Computed values

CdSe4Zn3 (space group P-43m, no. 215) / G0W0 with spin-orbit coupling / calculated bandgap: 2.25 eV; vs measured: CdSe4Zn3 (alloy, F-43m): band gap 2.46 eV (film, 15 K, photoluminescence)
Ba2NiO6U (space group Fm-3m, no. 225) / r²SCAN+U / calculated bandgap: 1.92 eV
HfTaV4 (space group P4/mmm) / r2SCAN / calculated bandgap: 0.00 eV
LaS3Sb (space group P2_1/c, no. 14) / DD-r²SCANH with spin-orbit coupling / calculated bandgap: 2.64 eV
CdGaSbTe (space group R3m, no. 160) / HSE06 / calculated bandgap: 0.69 eV
GeSe2Sr (space group P2_1/c, no. 14) / an optimally tuned hybrid with spin-orbit coupling / calculated bandgap: 2.40 eV
AgIn5S4Se4 (space group P-42m, no. 111) / HSE06 / calculated bandgap: 1.20 eV
AlO4V (space group P-1, no. 2) / HSE06 / calculated bandgap: 4.84 eV
Er3GaS6 (space group Pnnm, no. 58) / HSE06 (remark: 4f levels left out) / calculated bandgap: 1.74 eV; vs measured: Er3GaS6 (Cmc21): band gap 3.08 eV (powder, optical absorption edge)
Zn4Se3S (space group R3m) / HSE06 / calculated bandgap: 2.52 eV
HgSb2 (space group I4_122, no. 98) / r²SCAN+rVV10 / calculated bandgap: 0.00 eV
GaO6TlZn3 (space group R3m, no. 160) / DD-r²SCANH with spin-orbit coupling / calculated bandgap: 2.64 eV
AsLiO3 (space group R3c, no. 161) / DD-r²SCANH with spin-orbit coupling / calculated bandgap: 4.14 eV
Zr4N (space group Cmce) / PBEsol / calculated bandgap: 0.00 eV
C6N4 (space group P2_1/c, no. 14) / DD-RSH-CAM / calculated bandgap: 4.63 eV
CaEuN2 (space group C2/m, no. 12) / r²SCAN+rVV10 / calculated bandgap: 0.00 eV